Compound; Space group; Method; Volume [Å³ per atom]; lab value
γ-CuBr; No. 216; DFT (PBE); 23; volume 23.09 Å³/atom (diffraction)
orthorhombic Na5InS4; No. 23; r2SCAN meta-GGA; 25; -